Calculated properties

[PBE0@PBE] GeSi3O8 (Immm), +4.5% shear strain between [010] and [100]: calculated E_g (direct) = 6.644 eV
[DFT-LDA] HgCdS2 (P63mc), +0.75% shear strain between [0001] and [11-20]: strain energy per atom = 0.057 meV atom⁻¹, shear stress = 0.101 GPa
[MACE-MPA-0 (machine-learned potential)] Al2CoIr (P4/mmm), -1% axial strain in the [110] direction: strain energy per atom = 1.224 meV atom⁻¹, uniaxial normal stress (compression negative) = -3.094 GPa
[WC] Ga2YN3 (P-3m1): cell volume per atom = 11 Å³ per atom
[r2SCAN+D3(BJ)] SnZnO3 (R3m) (remark: doubtful): harmonic average of the effective mass of holes over crystal directions = 0.433 m0
[GGA-PBE] CoCu (P3m1), +1.5% biaxial strain in the (0001) plane, other dimensions held: average nearest-neighbor distance = 2.508 angstrom, minimum first-shell coordination distance d_min of Co = 2.429 angstrom, longest Co–X distance (X = first-shell neighbor) = 2.596 angstrom
[GGA-PBEsol] HgBa2FeO4 (P4/mmm) (remark: doubtful): c-axis lattice parameter = 9.544 angstrom
[r²SCAN] rock-salt ZnO (Fm-3m): crystallographic density D_x = 6.900 g/cm^3, unit cell dimension a = 4.279 angstrom [measured: density 6.91 g/cm³ (rock salt), a = 4.28 Å (rock-salt (NaCl), metastable, retained after pressure release, energy-dispersive X-ray diffraction)]
[GGA-PBE] zinc-blende ZnSe (F-43m), ε_biax = -0.5% in the (001) plane: crystallographic density D_x = 5.115 g/cm^3, average nearest-neighbor distance = 2.478 angstrom, minimum first-shell coordination distance d_min of Se = 2.478 angstrom, longest Se–X distance (X = first-shell neighbor) = 2.478 angstrom [measured: unstrained ZnSe (F-43m): density 5.27 g/cm³ (300 K)]
[HSE] ZrPbO3 (Amm2): calculated energy band gap = 3.7 eV
[DFT-LDA] PdSe (F-43m) (remark: doubtful: it includes the strain energy of another functional's geometry): E_form = 0.0 eV per atom
[GGA-PBEsol] HfSnO4 (Cmmm), -2% uniaxial strain along [010]: cell volume per atom = 12 Å³ per atom
[GGA-PBEsol] AlYO3 (R32), -1% axial strain in the [0001] direction: lowest optical-branch frequency at the BZ center (negative for an imaginary mode) = 121.9 cm⁻¹, average high-frequency dielectric constant = 3.978, n_avg (long-wavelength limit, mean over directions) = 1.994, signed birefringence (n_ε − n_ω) = -0.086 [measured: unstrained AlYO3 (Pnma): refractive index 1.938 (at 589 nm), size of the birefringence 0.017 (single crystal, at 589 nm); unstrained AlYO3 (orthorhombic distorted perovskite (Pbnm), Pnma): electronic permittivity 3.677 (single crystal, along a, 300 K, spectroscopic ellipsometry)]
[GGA-PBEsol] Al3Mo (P4/mmm), in the unit cell of CoAl3: mean density of states in a window of roughly ±0.2 eV centred on E_F = 0.547 states/eV per atom, ⟨v_F⟩ = 5.242 10⁵ m/s
[rigid-ion Morse (force field)] rutile GeO2 (P42/mnm), -0.75% axial strain in the [110] direction: cell volume per atom = 9 Å³ per atom [measured: unstrained GeO2 (P42/mnm): volume 9.26 Å³/atom (diffraction)]
[GGA-PBE] Cd2Co2N (Cmmm) (remark: not the ground state): mean density of states in a window of roughly ±0.4 eV centred on E_F = 1.006 states/eV per atom, maximum atom-resolved spin moment = 0.713 μB